Computed values

orthorhombic LaBiIn2O6 in Pmn21 was studied in DFT-r2SCAN, where its formation energy per atom equals -2.20 eV per atom.
Within r2SCAN+rVV10, orthorhombic Ti5Ni6Al in Immm is found to have a DOS near EF (about ±0.4 eV) of 1.022 states/eV per atom.
cubic PbTiO3 in Pm-3m was studied in optB88-vdW, where its harmonic average of the effective mass of holes over crystal directions equals 0.448 mₑ.
Co3Pt5 in P4/mmm was studied in HSE12s, where its magnetization M equals 1.03 μB/atom.
monoclinic PdCo2Pt5Ni2 in P2/m (+2% strain applied along the [100] axis) was studied in vdW-DF2, where its DOS near EF (about ±0.2 eV) equals 1.229 states/eV per atom, its spin polarization near EF equals -47.34 % and its largest atomic spin magnetic moment equals 1.825 μ_B.
orthorhombic MoSi3C4 in Fmm2 (chemically ordered, Amm2) was studied in DFT-r2SCAN, where its DOS near EF (about ±0.4 eV) equals 0.505 states/eV per atom and its ΔE vs. Pmm2 order equals 91.03 meV per atom.
Within PET-OMAD-S (machine-learned potential), monoclinic ZnPb2S2Se in C2 is found to have a lowest optical phonon frequency at Γ (imaginary shown as negative) of 44.43 cm⁻¹.
Ba3Zn4Ge2 in C2/m was studied in PET-MAD-S 1.6 (machine-learned potential), where its bulk modulus K equals 38 GPa.
Within DFT-r2SCAN, hexagonal Ba3RhC3N3 in P63/m (P = 4 GPa) is found to have an electron effective mass m* of 0.70 mₑ.
R-phase NiTi in P-3 (+2% (0001) biaxial strain, out-of-plane dimension fixed) was studied in DFT-r2SCAN, where its average nearest-neighbor distance ⟨dNN⟩ equals 2.490 Å, its minimum distance from Ni to its nearest neighbors equals 2.402 Å and its longest Ni bond length in the first coordination shell equals 3.084 Å.
orthorhombic Hf4InAl in Cmmm (using the Hf4InSn cell parameters) was studied in GAM, where its DOS near EF (about ±0.2 eV) equals 0.573 states/eV per atom.
orthorhombic InGa4P2As3 in Imm2 (using the InGa4P2Sb3 cell parameters) was studied in DFT-HSE06, where its calculated minimum vertical band gap equals 0.349 eV.
Ge2Bi2S5 in Cm was studied in DFT-HSE06, where its calculated E_gap equals 1.01 eV.
tetragonal TiPd2NiGe2 in P-4m2 was studied in DFT-r2SCAN, where its average volume per atom equals 15.1 Å³ per atom.
UCoSb in F-43m was studied in BEEF-vdW (remark: doubtful), where its formation energy per atom equals -0.34 eV per atom.
tetragonal TaNbMn2Ni4 in P4/mmm (-1% strain applied along the [001] axis) was studied in DFT-r2SCAN, where its average volume per atom equals 12.7 Å³ per atom.
Within DFT-HSE06, monoclinic Rb2InGaAs2O in Cm (P = 4 GPa) is found to have a length of lattice vector a of 12.39 Å, a b-axis length of 4.080 Å, a c of 7.686 Å, a mass per unit volume of 5.215 g/cc, an average nearest-neighbor distance ⟨dNN⟩ of 2.402 Å and a minimum distance from Rb to its nearest neighbors of 2.972 Å.
Within DFT-HSE06, monoclinic Ba2Ag2Te2Se in C2/m is found to have a formation energy per atom of -1.28 eV per atom.
monoclinic Sr3Ca3Pb10 in C2 was studied in r2SCAN+SOC (remark: doubtful: it includes the strain energy of another functional's geometry), where its formation energy per atom equals -0.57 eV per atom.
Within SCAN, rhombohedral InGa3BSb5 in R3m is found to have a DOS near EF (about ±0.2 eV) of 0.058 states/eV per atom.
CsCl-type IrGa was studied in optB88-vdW, where its formation energy per atom equals -0.35 eV per atom. As measured, it has a formation enthalpy of -86.6 kJ/mol (give or take 0.019, by direct synthesis calorimetry).
Within rVV10, CaInI3 in P21/m (remark: without LO-TO splitting) is found to have a highest Γ-point phonon frequency of 193 cm⁻¹.
tetragonal Sc2CoGa in P4/mmm was studied in DFT-PBEsol, where its c12 equals 68.62 GPa, its c13 equals 82.81 GPa, its c33 equals 121.7 GPa, its c44 equals 65.45 GPa, its largest atomic spin magnetic moment equals 0.732 μ_B and its magnetocrystalline anisotropy energy (MAE, easy axis positive) equals 0.002 meV per atom.
trigonal Li3AcAs2 in P-3m1 was studied in DFT-PBEsol, where its bulk modulus K equals 51 GPa.
Within DFT (LDA), tetragonal Fe5Pt4Mn in P4/mmm (remark: doubtful: it includes the strain energy of another functional's geometry) is found to have a formation energy per atom of -0.04 eV per atom.
Within MACE-MPA-0 (machine-learned potential), monoclinic ScCoBC in Pm (Pm ordering, 100% unlike pairs) is found to have a lowest optical phonon frequency at Γ (imaginary shown as negative) of 71.10 cm⁻¹.
ScBi2SeS3Cl in Cm (+1.5% biaxial strain in the (001) plane, other dimensions held) was studied in DFT-PBEsol (remark: doubtful: it relaxed to a cell whose proportions differ from the given one's by over 8%), where its energy relative to the unstrained structure equals 3.575 meV per atom and its average of the two in-plane principal stresses (tension taken as positive) equals 1.857 GPa.
orthorhombic LaPtGa2 in Cmcm was studied in DFT-PBEsol, where its DOS near EF (about ±0.2 eV) equals 0.660 states/eV per atom.
VFePdNi in P2/m was studied in DFT-r2SCAN (remark: doubtful), where its magnetization M equals 0.58 μB/atom.
Within PET-MAD-S 1.6 (machine-learned potential), Cu2GeSSe2 in Cmc21 is found to have an average volume per atom of 20.4 Å³ per atom.
Within DFT-r2SCAN, tetragonal Fe4Co3Ni in I4/mmm is found to have a magnetization M of 2.25 μB/atom.
Within TPSSh, rhombohedral MnZn3Te4 in R3m (parallel spins) is found to have a magnetization M of 0.62 μB/atom.